DFT results

* CdPdMnTi (No. 47): DFT-PBEsol (remark: doubtful) volume 15.1 Å³ per atom
* ordered LiBa<sub>0.5</sub>Sr<sub>0.25</sub>Ca<sub>0.25</sub>P (No. 12): DFT-r2SCAN calculated band gap 1.25 eV
* MnSn6 (Cmcm): DFT-r2SCAN net magnetic moment 0.52 μB per atom
* Sn2ZrSe4Te2 (P-3m1): DFT (LDA) (remark: doubtful: it includes the strain energy of another functional's geometry) formation energy -0.58 eV per atom
* CaBr<sub>2</sub> (No. 166): r2SCAN+rVV10 volume 32.3 Å³ per atom [experimental value: CaBr2 (Pnnm): volume 32.74 Å³/atom (diffraction)]
* Pd7In (I4/mmm), -3% uniaxial strain along [001]: MS-B86bl density of states within about 0.2 eV of the Fermi level 1.260 states/eV per atom
* Pt<sub>2</sub>NbIn (No. 123): TPSS density of states within about 0.2 eV of the Fermi level 0.695 states/eV per atom
* Al<sub>4</sub>Ag (No. 166), under uniaxial strain of -3.6% in the [1-100] direction: PET-OMat-S (machine-learned potential) volume 16.5 Å³ per atom
* CuFeBi (P4/nmm), -0.8% uniaxial strain along [001]: PET-OMat-S (machine-learned potential) energy relative to the unstrained cell 0.143 meV/atom, uniaxial stress, positive in tension -0.326 GPa
* Sc2GeO5 (C2/c): DFT-PBEsol (remark: without LO-TO splitting) highest zone-center phonon frequency 823 cm⁻¹
* Al<sub>4</sub>NiAgRu<sub>2</sub> (No. 99): PET-OMat-S (machine-learned potential) shear modulus (Hill average) 65.09 GPa, Young's modulus (Hill average) 169.2 GPa, elastic constant C11 234.9 GPa, elastic constant C12 104.1 GPa, elastic constant C13 116.8 GPa, elastic constant C33 149.8 GPa
* S (P21/c): rev-vdW-DF2 (remark: doubtful) mean electron effective mass 1.56 electron masses
* Zn<sub>7</sub>Pt<sub>3</sub> (No. 38): PET-OMat-S (machine-learned potential) lowest optical phonon at the zone centre (negative if imaginary) 39.05 cm⁻¹
* NbLiO<sub>3</sub> (No. 99): DFT-r2SCAN volume 12.5 Å³ per atom [experimental value: NbLiO3 (R3c): volume 10.62 Å³/atom (diffraction)]
* TaGeW<sub>2</sub>Si<sub>2</sub> (No. 38), at a pressure of 20 GPa: DFT-HSE06 calculated band gap 0.00 eV
* GaIr<sub>2</sub>Ti (No. 139), under uniaxial strain of -3% in the [001] direction: HSE12s calculated band gap 0.00 eV
* VNi<sub>2</sub>AgS<sub>4</sub> (No. 111), (001) biaxial strain, ε = +2%: DFT-HSE06 (remark: doubtful) calculated band gap 1.23 eV
* Al<sub>15</sub>La<sub>3</sub>Si<sub>5</sub>O<sub>37</sub> (No. 9): DFT-PBEsol (remark: doubtful: the cell isn't fully relaxed) formation energy -2.98 eV per atom
* ZnCu<sub>2</sub>Br<sub>2</sub>I<sub>2</sub> (No. 1): GFN1-xTB (tight binding) (remark: without LO-TO splitting) highest zone-center phonon frequency 189 cm⁻¹
* SbTeBr (P3m1), on the lattice of SbSeBr: DFT-r2SCAN onset of strong absorption (10 per μm) 1.697 eV, reflectance at 589 nm 43.10 %, refractive index at 589 nm 4.591, extinction coefficient at 589 nm 1.007, refractive index at 193 nm 0.784, extinction coefficient at 193 nm 1.755
* C<sub>4</sub>H<sub>5</sub>F<sub>2</sub>NO<sub>2</sub> (No. 14): DFT-r2SCAN mean electron effective mass 2.71 electron masses
* Hg3Zn5S6Te2 (P3m1): DFT-r2SCAN volume 24.1 Å³ per atom
* Fe7Pt (Cmmm): EAM (force field) shear modulus (Hill average) 82.00 GPa, Young's modulus (Hill average) 214.7 GPa, Poisson's ratio (Hill average) 0.309, longitudinal speed of sound in a polycrystal 5.372 km/s, transverse speed of sound in a polycrystal 2.823 km/s, elastic Debye temperature 412.6 K
* Zr2GeBiTe2 (P-4m2): DFT (LDA) density of states within about 0.2 eV of the Fermi level 0.379 states/eV per atom
* Au<sub>4</sub>Ti (No. 87): DFT-HSE06 volume 16.9 Å³ per atom
* Ta<sub>5</sub>MgO<sub>12</sub> (No. 5), at the lattice parameters of MgV<sub>5</sub>O<sub>12</sub>: SOGGA density of states within about 0.4 eV of the Fermi level 0.157 states/eV per atom
* Pd<sub>7</sub>Hf (No. 225), at a pressure of 3 GPa: DFT-r2SCAN volume 15.2 Å³ per atom
* Mg3V2S8 (R-3m): DFT-HSE06 formation energy -0.84 eV per atom
* SnCu<sub>3</sub>In<sub>2</sub>Sb<sub>3</sub> (No. 8), under uniaxial strain of -1.5% in the [010] direction: DFT-PBEsol calculated band gap 0.00 eV
* V<sub>2</sub>CoBa<sub>3</sub>O<sub>9</sub> (No. 164): DFT-HSE06 net magnetic moment 0.20 μB per atom
* ordered PbS<sub>0.4</sub>Se<sub>0.2</sub>Te<sub>0.4</sub> (No. 107), at a pressure of 4 GPa: DFT (LDA) volume 27.3 Å³ per atom
* Zr4N3 (R3m): MACE-MPA-0 (machine-learned potential) (remark: without LO-TO splitting) highest zone-center phonon frequency 519 cm⁻¹